Crystal; Space group; Case; Method; V/N [Å^3/atom]; experiment
Sc2AsTe; R-3m; -; r2SCAN+rVV10; 22.7; -
yttrium rhenium boride (Y3ReB7); Cmcm; -; r²SCAN; 11.9; volume 11.98 Å³/atom (diffraction)
Cu3Au-type Pt3In; -; -; r2SCAN+rVV10; 16.0; volume 15.86 Å³/atom (diffraction)
Ba8AgTa7O16N8; P4mm; -; r²SCAN; 14.2; -
K2ZnSiTe4; I-42m; -; HSE; 32.5; -
CuHg2AlS4; I-42m; -; HSE; 22.1; -
GeSi2As3; C2/m; -; optB86b-vdW; 22.9; -
hafnium silicide (Hf5Si3); P6_3/mcm; -; GGA-PBEsol; 18.0; -
Ce2(CN2)3; C2/m; -; r2SCAN+rVV10; 14.3; -
Ga(SH)S; Pna2_1; -; r2SCAN+rVV10; 18.7; -
K2Te2O5; P21/c; -; r²SCAN; 18.0; -
lead dysprosium telluride (PbDy2Te4); P2/m; -; r2SCAN+rVV10; 35.1; -
zirconium palladium telluride (ZrPd5Te); P4/mmm; -; r²SCAN; 17.9; -
yttrium scandium nitride (Y5ScN6); C2/m; -; r2SCAN+rVV10; 14.0; -
titanium tin oxide (TiSnO4); I4_1md; -; r²SCAN; 11.3; -
rubidium cadmium bromide (RbCdBr3); C2/c; -; r2SCAN+rVV10; 32.2; -
TlAg16Al8B7S32; I-4; -; B3LYP; 20.1; -
CuZn18W17N36; P3m1; -; r²SCAN; 9.9; -
Sb(TeO3)Cl; Pnma; -; r2SCAN+D4; 18.3; -
K-Mg-Bi compound KMgBi; P4/nmm; -; r²SCAN; 33.5; -
Ag3PS4; Pmn21; -; HSE; 22.0; volume 21.32 Å³/atom (diffraction)
CaAs2O6; P-31m; spin-paired calculation; r2SCAN+U; 11.5; -
Sb8Te3; R-3m; -; r²SCAN; 32.7; -
Ti2IrGa3; P63/mmc; -; r²SCAN; 15.2; -